DFT results

ordered Ga0.5Al0.5N (P3m1)
functional: PBEsol
hole effective mass (harmonic mean over directions): 0.651 m_0

Sn4C3Ge (Pmm2)
functional: LDA
density of states within about 0.2 eV of the Fermi energy: 0.221 states/eV per atom

monoclinic CsHSO4, (100) in-plane biaxial strain of -1%
functional: PBE+D3(BJ)
calculated minimum direct band gap: 5.751 eV

AlSc2YN4 (I-4m2), (001) in-plane biaxial strain of +1.5%
functional: PBEsol
volume: 11.7 Å³ per atom

Mo2WHfN4 (P3m1)
functional: r²SCAN
volume: 10.4 Å³ per atom

B19 PdTi, uniaxially strained by +4.5% along [010]
functional: PBE
lattice parameter a: 4.513 Å
b-axis length: 2.925 Å
unit cell dimension c: 4.845 Å
calculated density: 8.010 g/cm^3
mean NN distance: 2.733 Å
minimum first-shell distance around Pd: 2.733 Å
expt.: PdTi (Pmma): a = 4.55 Å (powder, X-ray diffraction, on the paper's own axes)

ReMo3S8 (Pmm2), (010) in-plane biaxial strain of -3%
functional: PBE+D3(BJ)
calculated bandgap energy: 0.00 eV

ordered AlP0.75As0.25 (Amm2), (001) in-plane biaxial strain of -3.6%
functional: PBE0@PBE
calculated minimum direct band gap: 2.776 eV